## Sn3Si8Ge in P31m
PET-OMat-S (machine-learned potential) results
mean atomic volume: 24.3 Å³/atom

## (001)-oriented B1 PbSe surface, film 9.2 angstroms in thickness
WC results
calculated band gap: 0.78 eV
experimental value: bulk PbSe (halite, Fm-3m): band gap = 0.27 eV

## (110)-oriented CaO surface, film 3.4 angstroms in thickness
PBE0@PBE results
CBM depth below vacuum: 1.01 eV
experimental value: CaO (Fm-3m): electron affinity = 0.8 eV (approximate)

## Fe2Co4Ni, (100) surface slab, thickness ≈ 10 Å, indices referred to the ordered cell
DFT (PBEsol) results
net spin moment: 1.79 μB/atom

## HfSn2S6 in No. 148
PBE+D3(BJ) results
mean atomic volume: 22.5 Å³/atom

## (11-20)-oriented wurtzite AlAs surface in No. 186, film 8.0 angstroms in thickness
r2SCAN+D3(BJ) results
calculated minimum direct band gap: 1.992 eV
experimental value: bulk AlAs (F-43m): smallest direct gap = 3.02 eV (298 K, at zone centre)

## Zr3Si3N8 in No. 146
HSE06@PBE results
calculated largest energy gap near the Fermi level: 3.879 eV
calculated occupied-unoccupied gap: 3.879 eV

## (001)-oriented Pb2SeTe surface in No. 2, film 21.8 angstroms in thickness
DFT-LDA results
calculated minimum direct band gap: 0.501 eV
experimental value: bulk PbSe0.5Te0.5 (alloy, Fm-3m): band gap = 0.3 eV (300 K, optical gap)

## ZrTiSi2 in No. 11, neutral Ti vacancy (V_Ti), periodic cell with 32 atoms
DFT (PBEsol) results
density of states within about 0.4 eV of the Fermi energy: 0.447 states/eV per atom

## PdAu2 in No. 139, neutral Pd vacancy (V_Pd), 27-atom host supercell, Au-rich regime
DFT (PBE) results
E_form: 0.62 eV

## tetradymite-type Bi2SeTe2 in No. 166, atomically thin sheet, number of layers: 2
RPBE+D3(BJ) results
ionization potential (IP): 5.18 eV

## SnSSe in P63mc, Sb substituting for Se, under +1.6% of biaxial strain in the (0001) plane (on the ordered crystal's own axes), 12.5% Sb
PBE+D3(BJ) results
unit-cell parameter a: 3.814 angstrom
length of lattice vector c: 11.43 angstrom
average bond length at the dopant site (3 nearest neighbors): 2.690 angstrom
relative change in volume per atom: -1.489 %

## ThCr2Si2-type BaRh2As2 in I4/mmm, Pt substituting for Rh, 10% Pt
r2SCAN meta-GGA results
unit-cell parameter a: 4.062 angstrom
length of lattice vector c: 13.02 angstrom
average bond length at the dopant site (4 nearest neighbors): 2.516 angstrom
relative change in volume per atom: 0.350 %

## MnSe2 in Pa-3, (001) surface, 5.8 Å film
DFT-LDA results
remark: not the ground state
largest local magnetic moment (spin contribution): 3.220 μB

## In2Al3P3As2 in No. 160
DFT (PBEsol) results
bulk modulus B: 72 GPa

## (100)-oriented In2AlAs2Sb surface in No. 44, film 4.3 angstroms in thickness
r2SCAN meta-GGA results
γ_surf: 0.48 J/m2

## InGaO3 in R-3, (0001) surface, 14.3 Å film
DFT (PBE) results
γ_surf: 1.01 J/m2

## Ga2Al2As3Sb in No. 160
DFT (PBE) results
calculated occupied-unoccupied gap: 0.000 eV

## (001)-oriented TiGe2O6 surface in No. 5, film 17.3 angstroms in thickness
DFT (PBEsol) results
ionization potential (IP): 8.36 eV

## TaWSe4 in P-6m2, neutral Se vacancy (next to 3 W), 24-atom cell
rev-vdW-DF2 results
average outward displacement of the defect's nearest neighbors: -0.068 angstrom
maximum host-atom displacement Δr_max: 0.083 angstrom

## (010)-oriented cotunnite-type CaH2 surface, film 3.5 angstroms in thickness
SCAN results
ionization potential (IP): 5.75 eV

## SnGeSSe, sheet
rev-vdW-DF2 results
remark: doubtful: it includes the strain energy of another functional's geometry
mixing enthalpy ΔH_mix with respect to Sn2SSe and Ge2SSe in the same 2D structure: -0.519 meV atom⁻¹

## KNaSb2O6 in No. 146
DFT (PBEsol) results
static εr: 8.0

## SiGe5N8 in Cc, neutral Ge vacancy (site 3 of 5), 28-atom cell, from the pure elements
PET-OMat-S+D3(BJ) (machine-learned potential) results
E_form: 9.19 eV

## akimotoite (MgSiO3) in No. 148, (0001)-oriented surface, film 18.3 angstroms in thickness
HSE06@PBE results
calculated minimum direct band gap: 5.769 eV
experimental value: bulk MgSiO3 (enstatite, Pbca): band gap = 8.8 eV (300 K, normal-incidence specular reflectance)

## CoFe in No. 65
DFT (PBEsol) results
density of states within about 0.2 eV of the Fermi energy: 0.912 states/eV per atom
mean magnitude of the group velocity on the Fermi surface: 3.554 10⁵ m/s
spin polarization around the Fermi energy: -62.33 %
largest local magnetic moment (spin contribution): 2.529 μB
experimental value: Fe0.5Co0.5 (B2, Pm-3m): ordered moment = 3 μB (for Fe, ordered alloy, approximate value, polarised neutron diffraction)

## Hf2Se3S in P-3m1
r2SCAN+rVV10 results
bulk modulus B: 36 GPa

## PtSe2, neutral Pt on the Se site (Pt_Se) in a sheet, 36-atom host supercell, Pt-rich regime
DFT (PBE) results
E_form: 1.35 eV

## A15 Nb3Ga, Hf-on-Nb substitution (Hf_Nb), 1 in every 24 substituted
MACE-MPA-0 (machine-learned potential) results
substitution energy: -0.08 eV

## (110)-oriented β-CsCl surface, film 4.9 angstroms in thickness
DFT (PBEsol) results
calculated band gap: 4.54 eV
experimental value: bulk CsCl (Pm-3m): band gap = 8.3 eV

## (110)-oriented rock-salt ThS surface, film 8.0 angstroms in thickness
r2SCAN meta-GGA results
γ_surf: 1.36 J/m2

## (0001)-oriented α-quartz BeF2 surface in No. 152, film 7.0 angstroms in thickness
SevenNet-0 (machine-learned potential) results
γ_surf: 0.79 J/m2